First-principles data

rhombohedral ZnGePAs [R3m, No. 160], (0001) in-plane biaxial strain of +2%, no out-of-plane cell relaxation | vdW-DF-cx | electronic DOS in a window of about ±0.2 eV centered on the Fermi energy 0.235 states/eV per atom | average band velocity magnitude at EF 4.197 10⁵ m/s
Li2Al [Cmcm] | PBE | bulk modulus 33 GPa
monoclinic GaAlSe₃ [Cm, No. 8] | HSE06@PBE | calculated band gap 1.35 eV
MgSn₂O₃, ultrathin sheet, +4% uniaxial strain along the shortest lattice vector, other dimensions fixed | LDA | mean nearest-neighbour distance 2.053 Å | thickness between the outermost atoms 2.323 Å | minimum first-shell distance around O 1.972 Å | longest O bond length in the first coordination shell 2.257 Å
rhombohedral CdSnSb₂ [R3m, No. 160] | PBEsol | unit cell dimension a 4.622 Å | c lattice constant 22.27 Å | crystal density 5.739 g/cm^3 | mean nearest-neighbour distance 2.782 Å | minimum first-shell distance around Sb 2.731 Å | longest Sb bond length in the first coordination shell 2.917 Å
W3MoSe8 [Imm2], -2.25% biaxial strain in the (010) plane | PBE+D3(BJ) | V/N 19.1 Å^3/atom
trigonal Cd₃Se₂Te [P3m1, No. 156] | Stillinger-Weber (force field) | V/N 29.7 Å^3/atom
K2CdHgCl6 [P4/mmm], at 4.5 GPa | PBEsol | unit cell dimension a 5.022 Å | c lattice constant 10.07 Å | crystal density 3.947 g/cm^3 | mean nearest-neighbour distance 2.706 Å | minimum first-shell distance around Hg 2.511 Å | longest Hg bond length in the first coordination shell 2.551 Å
tetragonal Sr₂BiNbO₆ [P4/mmm, No. 123] | PBE | ΔEf -2.25 eV/atom
epsilon-FeSi [P213], -2% biaxial strain in the (111) plane | r2SCAN | V/N 10.4 Å^3/atom
rutile HfO₂ | PBE | V/N 12.5 Å^3/atom [experiment: HfO2 (P21/c): volume 11.53 Å³/atom (diffraction)]
orthorhombic InAsO₄ [Cmcm, No. 63] | SevenNet-0 (machine-learned potential) | polycrystalline shear modulus in the Voigt-Reuss-Hill approximation 35.05 GPa | polycrystalline Young's modulus (Hill) 89.45 GPa | Poisson's ratio (Hill) 0.276 | polycrystalline longitudinal elastic wave velocity vl 4.716 km s⁻¹ | polycrystalline transverse sound velocity 2.623 km s⁻¹ | Debye characteristic temperature from elastic data 362.7 K
orthorhombic ordered Mg₀.₇₅Zn₀.₂₅F₂ [Cmmm, No. 65] | SevenNet-l3i5 (machine-learned potential) | lowest optical phonon frequency at Γ (imaginary shown as negative) 85.02 1/cm
tetragonal K₂SrH₂Br₂ [P4/mmm, No. 123] | PBE+D3(BJ) | ΔEf -1.22 eV/atom
monoclinic ZrSi₃O₈ [Pm, No. 6] | SevenNet-0 (machine-learned potential) | ΔEf -2.72 eV/atom
TiS₂, ultrathin sheet, same cell size and shape as SnS₂ | HSE06 | ionization potential (IP) 6.86 eV